Calculated properties

Formula; Space group; System; Functional; Remark; Result; observed
YTiO; P4/nmm; -; DFT (PBEsol); -; DOS within ~0.2 eV of EF 0.917 states/eV per atom; -
Ta-Ti-Cr-Ru compound TaTiCrRu; P4mm, No. 99; -; r2SCAN meta-GGA; -; "DOS within ~0.2 eV of EF 0.502 states/eV per atom; avg. Fermi velocity vF 4.552 10⁵ m/s; spin polarisation in the vicinity of the Fermi level -54.81 %; largest single-site spin moment (m_max) 1.293 μ_B"; -
2H-Ge; -; (0001) biaxial strain, ε = +0.8%; GFN1-xTB (tight binding); -; "energy relative to the unstrained structure 1.342 meV/atom; half-trace of the in-plane stress tensor (compression negative) 1.102 GPa"; -
AlBP2; P-4m2, No. 115; (001) biaxial strain, ε = -1%; B3LYP; -; calculated band-gap energy 1.94 eV; -
Hf2Se4SnTe2; P3m1, No. 156; -; DFT (PBEsol); doubtful: it includes the strain energy of another functional's geometry; E_form -0.82 eV per atom; -
Cu2ZnSnSe4; I-42m; +2% biaxial strain in the (110) plane, other dimensions held; PET-OMAD-S (machine-learned potential); without LO-TO splitting; maximum zone-center phonon frequency (no LO-TO splitting) 211 cm⁻¹; unstrained Cu2ZnSnSe4 (I-4): highest zone-centre phonon = 236 cm⁻¹ (powder, Raman)
NiO4S2Ta2; Cm, No. 8; -; r2SCAN+rVV10; doubtful: it includes the strain energy of another functional's geometry; E_mix (ref. NiTa2O6 and NiTa2S6, both P42/mnm) 132.8 meV/atom; -
Co3Si; Pm-3m; -; r2SCAN meta-GGA; -; "DOS within ~0.4 eV of EF 0.873 states/eV per atom; spin polarisation in the vicinity of the Fermi level -50.33 %; highest phonon frequency at q = 0 for the cell used in the calculation 351.7 cm⁻¹; largest single-site spin moment (m_max) 1.566 μ_B"; -
La-Ag-Zn-In compound LaAgZnIn; F-43m, No. 216; -; DFT (PBEsol); -; E_form -0.38 eV per atom; -
C4Si3Zr; R3m, No. 160; -; r2SCAN+rVV10; -; electron effective mass m* 0.60 m₀; -
Mg2S3TeZn2; Cmmm, No. 65; -; r2SCAN meta-GGA; without LO-TO splitting; maximum zone-center phonon frequency (no LO-TO splitting) 294 cm⁻¹; -
palladium tin germanide (Pd5SnGe); P4/mmm, No. 123; -; DFT (PBEsol); -; bulk modulus 175 GPa; -
Pd-Ag-Al compound Pd2Ag2Al; I4/mmm, No. 139; -; r2SCAN meta-GGA; -; volume 15.5 Å^3/atom; -
Ta2W2CN3; P3m1; -; DFT (PBEsol); -; "C33 812.9 GPa; C44 203.7 GPa; VRH Poisson's ratio 0.247; longitudinal sound velocity vl (polycrystalline) 6.636 km s⁻¹; polycrystalline shear wave velocity 3.846 km s⁻¹; Debye temperature (elastic) 581.6 K"; -
strontium calcium iridium germanide (SrCaIr4Ge4); Cmmm, No. 65; -; MACE-MPA-0 (machine-learned potential); -; E_form -0.65 eV per atom; -
Ba-Pd-Cu compound Ba2PdCu; Amm2, No. 38; -; AM05; -; "DOS within ~0.2 eV of EF 0.682 states/eV per atom; avg. Fermi velocity vF 4.010 10⁵ m/s"; -
Lu-Ru-Pt compound Lu2Ru3Pt; R-3m, No. 166; -; BEEF-vdW; -; DOS within ~0.2 eV of EF 0.791 states/eV per atom; -
lithium silver oxide (LiAg3O2); Amm2, No. 38; -; HSE06 hybrid DFT; -; electron effective mass m* 0.41 m₀; -
nickel sulfide (NiS2); Pa-3, No. 205; at the lattice parameters of AgS2; HSE06 hybrid DFT; -; largest single-site spin moment (m_max) 1.626 μ_B; unstrained NiS2 (phase not stated): ordered moment = 1.17 μB (for Ni, antiferromagnetic phase)
Ca4Au4AsP3; Imm2; -; vdW-DF3-opt2; -; E_form -0.91 eV per atom; -
ordered Pd4Te0.5S0.5; P-4, No. 81; (001) biaxial strain, ε = -1.6%; r2SCAN meta-GGA; -; (001) out-of-plane strain 2.521 %; -
monoclinic LaNbO4; -; +2% (010) biaxial strain, out-of-plane dimension fixed; DFT (PBEsol); -; "minimum optical phonon frequency ω_min at the Γ point (imaginary modes negative) 101.1 cm⁻¹; mean clamped-ion dielectric constant 4.829; static refractive index n(0) averaged over directions 2.197"; unstrained LaNbO4 (C2/c): refractive index = 2.2 (at 589 nm, greatest principal value)
AsBi3Ga3In; Amm2, No. 38; -; DFT (PBEsol); -; minimum optical phonon frequency ω_min at the Γ point (imaginary modes negative) 26.00 cm⁻¹; -
AgAu5Zn4; C2/m; -; optB88-vdW; doubtful: it includes the strain energy of another functional's geometry; E_form -0.14 eV per atom; -